First-principles data

We ran PET-OMat-S (machine-learned potential) on CoVSi (space group F-43m) ((001)-plane biaxial strain: +0.8%) (remark: without LO-TO splitting) and found that its highest phonon wavenumber at q = 0 (without LO–TO splitting) is 358 cm^-1. We ran WC on InFrTe2 (space group P63/mmc) and found that its hole effective mass mh* harmonically averaged over directions is 0.467 mₑ. We ran r2SCAN meta-GGA on ceria (CeO2) ((111)-plane biaxial strain: +1%) (remark: without LO-TO splitting) and found that its highest phonon wavenumber at q = 0 (without LO–TO splitting) is 429 cm^-1. As measured, unstrained CeO2 (cubic fluorite, Fm-3m) has a highest zone-centre phonon of 464 cm⁻¹ (ceramic, 300 K, Raman scattering). When 3R-MoS2 (under uniaxial strain of +3% in the [0001] direction) is calculated with rev-vdW-DF2, the atomic volume is 18.3 Å³ per atom. In the lab, unstrained MoS2 (R3m) shows a volume of 17.73 Å³/atom (diffraction). When ScHfB4 (space group P6/mmm) is calculated with r2SCAN meta-GGA, the product of resistivity and electron mean free path along the c direction is 12.79 10⁻¹⁶ Ω m². We ran HSE06 hybrid DFT on AgCr4NiSe8 (space group F-43m) (remark: doubtful) and found that its largest local magnetic moment (spin contribution) is 3.109 μ_B. When HgCs2Br (space group Cmcm) is calculated with r2SCAN meta-GGA, the atomic volume is 51.1 Å³ per atom. We ran r2SCAN meta-GGA on PtRh2Ru (space group I-4m2) and found that its lattice parameter along the a axis is 3.816 Å, its unit-cell parameter c is 7.703 Å, its calculated density is 14.86 g/cm^3 and its mean NN distance is 2.698 Å. When In2Te (space group R-3m) (external pressure of 4 GPa) is calculated with r2SCAN meta-GGA, the lattice parameter along the a axis is 4.113 Å, the unit-cell parameter c is 34.28 Å, the calculated density is 7.086 g/cm^3, the mean NN distance is 3.029 Å, the smallest first-neighbour distance of indium is 3.008 Å and the d_max from In to its first coordination shell is 3.075 Å. In the lab, In2Te (phase not stated) at ambient pressure shows a density of 6.47 g/cm³. When IrPb (space group Cmcm) is calculated with rev-vdW-DF2, the density of states within about 0.4 eV of the Fermi energy is 0.864 states/eV per atom and the frequency of the highest optical mode at Γ in the computed cell is 156.1 cm^-1. When Cu2Rh2ScHfSi4 (space group C222) is calculated with r2SCAN meta-GGA, the density of states within about 0.4 eV of the Fermi energy is 0.498 states/eV per atom, the frequency of the highest optical mode at Γ in the computed cell is 515.1 cm^-1 and the formation energy referenced to the I-4m2 phases of ScRhCuSi2 and HfRhCuSi2 is 3.997 meV/atom. We ran r2SCAN meta-GGA on Al3BPAsSb2 (space group Amm2) (remark: doubtful) and found that its lowest zone-center optical phonon frequency (negative if imaginary) is -126.1 cm^-1. When Mo3In (space group P4/mmm) is calculated with DFT (PBEsol) (remark: without LO-TO splitting), the highest phonon wavenumber at q = 0 (without LO–TO splitting) is 269 cm^-1. We ran HSE06 hybrid DFT on In2S3 (space group C2/m) (at the lattice parameters of Sc2S3) and found that its computed lowest direct band-gap energy E_dir is 1.836 eV. When unstrained In2S3 (β, I41/amd) is measured, the smallest direct gap is 2.03 eV (300 K, optical). When Sn2CdIBr5 (space group Cm) is calculated with rVV10, the atomic volume is 34.0 Å³ per atom. When In3AlAs4 (space group R3m) is calculated with optB88-vdW, the atomic volume is 28.3 Å³ per atom. We ran r2SCAN+D3(BJ) on GaInSeTe (space group P3m1) ((0001)-plane biaxial strain: -1%) and found that its atomic volume is 29.6 Å³ per atom. We ran HSE12s on HgSbP (space group Cm) (under uniaxial strain of +0.8% in the [010] direction) and found that its density of states within about 0.2 eV of the Fermi energy is 0.080 states/eV per atom. When ZrHfSi4C6 (space group Cm) is calculated with DFT (PBEsol), the lowest zone-center optical phonon frequency (negative if imaginary) is 104.7 cm^-1. When CaCo2Si2 (space group I4/mmm) (+2.4% biaxial strain in the (001) plane) is calculated with WC, the density of states within about 0.2 eV of the Fermi energy is 0.569 states/eV per atom. We ran BLYP on CoB (space group Pnma) ((010)-plane biaxial strain: -3%) and found that its density of states within about 0.2 eV of the Fermi energy is 0.214 states/eV per atom, its strain-induced change in total energy is 20.47 meV/atom and its mean biaxial stress (tension positive) is -14.04 GPa. When VTe2 (space group P-3m1) is calculated with DFT-LDA (remark: doubtful; without LO-TO splitting), the highest phonon wavenumber at q = 0 (without LO–TO splitting) is 290 cm^-1. When CoFeLaP2 (space group I-4m2) is calculated with DFT (PBEsol), the atomic volume is 15.3 Å³ per atom. We ran DFT-LDA on Sc6AlSnC2 (space group Fm-3m) and found that its polycrystalline transverse sound velocity is 4.716 km/s, its elastic-constant Debye temperature TD is 597.6 K and its formation energy referenced to the Pm-3m phases of Sc3AlC and Sc3SnC is -18.11 meV/atom. When SnNi8 (space group I4/mmm) ((001) plane strained biaxially by +3%, remaining dimensions unchanged) is calculated with HSE03 (remark: doubtful: it relaxed to a cell whose proportions differ from the given one's by over 8%), the computed electronic band gap is 0.00 eV. We ran DFT (PBEsol) on NiCo3Fe2 (space group P4mm) and found that its elastic tensor component C13 is 172.0 GPa, its elastic tensor component C33 is 310.8 GPa, its elastic tensor component C44 is 121.8 GPa, its largest local magnetic moment (spin contribution) is 2.396 μ_B, its νH is 0.332 and its aggregate compressional wave velocity VP is 6.031 km/s. When Ca2H3Cl (space group P-3m1) is calculated with r2SCAN meta-GGA, the static k value is 13.0. We ran r2SCAN meta-GGA on NbPd3Zn2 (space group P4/mmm) and found that its computed electronic band gap is 0.00 eV. We ran MACE-MPA-0+D3(BJ) (machine-learned potential) on Zn3CaO4 (space group R-3m) and found that its polycrystalline shear modulus in the Voigt-Reuss-Hill approximation is 54.73 GPa, its aggregate Young's modulus Y (VRH) is 147.3 GPa, its elastic tensor component C11 is 242.7 GPa, its elastic tensor component C12 is 128.4 GPa, its elastic tensor component C13 is 107.6 GPa and its elastic tensor component C33 is 262.9 GPa. When LaScPtSi2 (space group I-4m2) is calculated with DFT (PBEsol), the atomic volume is 19.2 Å³ per atom. We ran MACE-MPA-0 (machine-learned potential) on Sr2CuAl (space group R3m) and found that its lowest zone-center optical phonon frequency (negative if imaginary) is 74.25 cm^-1. We ran DFT-LDA on CdMgSeTe (space group I212121) and found that its conduction-band effective mass is 0.13 mₑ.